We ran r2SCAN on Ba1 Ge1 Mg4 Si2 (P4/mmm, tetragonal) and found that its volume is 23 Å³/atom.
When Cr1 Pt5 (P4/mmm, tetragonal) is calculated with optB88-vdW, the volume is 15 Å³/atom.
When indium bismuthide (Fm-3m, cubic) is calculated with r²SCAN+rVV10, the volume is 30 Å³/atom. Experimentally, InBi (P4/nmm) has a volume of 29.88 Å³/atom (diffraction).
When In2 Sn7 (P-31m, trigonal) (+1% biaxial strain in the (0001) plane) is calculated with PET-OMAD-S (machine-learned potential), the volume is 26 Å³/atom.
When chalcopyrite AgGaS2 (I-42d) is calculated with HSE06, the volume is 22 Å³/atom. In experiments on AgGaS2 (I-42d), the volume is 21.15 Å³/atom (diffraction).
We ran PBEsol on Ag5 Ti2 (I4/mmm, tetragonal) (+1.5% uniaxial strain along [100]) and found that its volume is 17 Å³/atom.
We ran r2SCAN on Co1 Si2 V5 (P-4m2, tetragonal) (+1.2% uniaxial strain along [110]) and found that its volume is 12 Å³/atom.
We ran PBEsol on Ni9 Ti1 Y1 Zr1 (R3m, rhombohedral) (-1% biaxial strain in the (0001) plane) and found that its volume is 13 Å³/atom.
When hexagonal titanium diboride (+2.4% uniaxial strain along [11-20]) is calculated with HSE06, the volume is 9 Å³/atom. In the lab, unstrained TiB2 (P6/mmm) shows a volume of 8.55 Å³/atom (diffraction).
We ran vdW-DF-cx on ordered MgTe0.2Se0.8 (Immm, orthorhombic) and found that its volume is 22 Å³/atom.
When Hf4ZrC4 (I4/m) is calculated with r2SCAN, the volume is 14 Å³/atom.
We ran SevenNet-0+D3(BJ) (machine-learned potential) on C4H10F4GeS2 (P21/c, monoclinic) (at 4.5 GPa) and found that its volume is 8 Å³/atom. In experiments on C4H10F4GeS2 (P21/c) at ambient pressure, the volume is 10.28 Å³/atom (120 K, diffraction).